First-principles data

| Formula | Space group | Case | Functional | Volume [Å³/atom] | lab value |
|---|---|---|---|---|---|
| CoPdNi2Si8 | Cm | +0.8% biaxial strain in the (001) plane | MACE-MPA-0 (machine-learned potential) | 14.1 | - |
| Fe | #139 | +1% biaxial strain in the (001) plane | DFT (PBE) | 10.9 | unstrained Fe (Im-3m): volume 11.77 Å³/atom (300 K, diffraction) |